Computed values

Within DFT (PBEsol), ZrNiGe [F-43m] (on the lattice of TiNiGe) is found to have a largest on-site spin moment of 0.000 μB.

Within GW (G₀W₀@PBE), LuScO3 (lutetium scandate) [P3m1] (remark: doubtful) is found to have a calculated energy band gap of 4.5 eV.

Within RPBE, CaCu5-type lanthanum pentanickel is found to have a magnetic moment per atom of 0.3 Bohr magnetons per atom.

HfSi5C6 [Pm] was studied in MACE-MPA-0 (machine-learned potential), where its formation energy per atom equals -0.1 eV/atom.

Within DFT (PBE), Ga4P2AsSb [Cm] (remark: doubtful: the gap is so narrow that the bands may be crossed or inverted) is found to have a calculated smallest valence-to-conduction band gap at the same k-point of 0.042 eV.

Within RPBE, SnHgSe2 [P-4m2] is found to have a V/N of 36 Å³ per atom.

PbAg2ZrTe4 [Cmm2] (with the lattice vectors of BaAg2ZrTe4) was studied in DFT (PBE), where its m_h* (harmonic average over directions) equals 0.840 m_e.

Within r2SCAN+rVV10, RuPbS4 [Cmmm] (at p = 2.5 GPa) is found to have a density of electronic states g(E) within roughly 0.2 eV on either side of the Fermi level of 0.809 states/eV per atom.

Within LAK, ZnSnN2 (zinc tin nitride) [Pmc21] is found to have a calculated energy band gap of 0.7 eV.

Within DFT (PBE), Nb2CN [Imm2] (under biaxial strain of +1.5% in the (010) plane) is found to have an a-axis length of 3.051 Å, a unit-cell edge length b of 5.710 Å, a lattice parameter c of 5.289 Å, a mass density of 7.635 g/cm3, an average distance from each atom to its closest neighbor of 2.245 Å and a shortest C nearest-neighbour distance of 2.255 Å.

Within r2SCAN meta-GGA, hcp Ag [P63/mmc] (-2% biaxial strain in the (0001) plane) is found to have a V/N of 17 Å³ per atom. Measurements on unstrained Ag (P63/mmc) find a volume of 17.81 Å³/atom (diffraction).

Within TPSS, Li5PS4Cl2 [Amm2] (remark: doubtful: it includes the strain energy of another functional's geometry) is found to have a formation energy per atom of -1.3 eV/atom.

Within r2SCAN meta-GGA, CaSO4 [F-43m] (-1% uniaxial strain along [111]) (remark: doubtful) is found to have a m_h* (harmonic average over directions) of 4.039 m_e.

AgLaF4 [P-6m2] was studied in HSE06 hybrid DFT, where its calculated smallest valence-to-conduction band gap at the same k-point equals 4.590 eV.

Within r2SCAN meta-GGA, KTaO3 [Pm-3m] (remark: without LO-TO splitting) is found to have a top zone-centre optical mode of 520 1/cm. Experimentally, it has a highest zone-centre phonon of 543 cm⁻¹ (powder, 300 K, infrared reflectivity).

Within TPSS, In4AuAlAs5P [Cm] (remark: doubtful: it includes the strain energy of another functional's geometry) is found to have a formation energy per atom of -0.1 eV/atom.

CdSnSe2 [R-3m] (with the lattice vectors of PbSnSe2) was studied in DFT (PBE), where its average distance from each atom to its closest neighbor equals 3.039 Å and its mean bond length between the Cd site and its 6 nearest neighbours equals 3.007 Å.

GeHf2O6 [C222] (under biaxial strain of +2% in the (100) plane) was studied in DFT (PBE), where its calculated energy band gap equals 4.2 eV.

B2 MgAu (at p = 5 GPa) was studied in DFT (PBEsol), where its density of electronic states g(E) within roughly 0.2 eV on either side of the Fermi level equals 0.272 states/eV per atom, its Fermi-surface average of v_F equals 13.54 10⁵ m/s and its T_m equals 1727 K. In experiments on MgAu (Pm-3m) at ambient pressure, the melting point is 1423 K.

Na2PbTiO4 [I-4m2] was studied in DFT (PBE), where its mass density equals 5.556 g/cm3, its average distance from each atom to its closest neighbor equals 2.148 Å, its a-axis length equals 4.474 Å, its lattice parameter c equals 10.90 Å and its mean bond length between the Na site and its 4 nearest neighbours equals 2.311 Å.

Within r2SCAN+D3(BJ), InGaSe2Te [R3m] is found to have a mass density of 6.149 g/cm3, an average distance from each atom to its closest neighbor of 2.703 Å, an a-axis length of 3.943 Å, a lattice parameter c of 28.29 Å and a mean bond length between the In site and its 6 nearest neighbours of 2.785 Å.

Within r2SCAN meta-GGA, ordered MgS0.6Se0.4 [R3m] is found to have a calculated energy band gap of 3.3 eV.

Within PET-OMAD-S (machine-learned potential), Cd5S2SeTe2 [I-4m2] is found to have an incompressibility of 49 GPa.

Within DFT (PBE), a 2D sheet of HfZrS2Se2 (biaxial strain ε_∥ = +1%) is found to have an average distance from each atom to its closest neighbor of 2.605 Å, a thickness between the outermost atoms of 2.995 Å, a shortest Se nearest-neighbour distance of 2.695 Å and a longest Se–neighbour distance in the first coordination sphere of 2.721 Å.